First-principles data

Tl2PdSe2 [Immm] | DFT (r2SCAN) | E_form: -0.43 eV atom⁻¹
AgI [Fm-3m], no spin | r²SCAN+rVV10 | atomic volume: 28.0 Å³ per atom; vs experimental value: AgI (P6mm): volume = 34.45 Å³/atom (diffraction)
ScY₂Si₂ [P4/mbm, #127] | DFT (r2SCAN) | maximum magnetic moment on an individual atom: 0.18 Bohr magnetons | magnetization: 0.06 T | absolute value of the spin polarization at EF: 14 % | lowest energy among non-FM spin configurations, referenced to FM: 16 meV per magnetic atom
FeNiNaO₄ [Pm, #6] | DFT (r2SCAN) | E_form: -1.42 eV atom⁻¹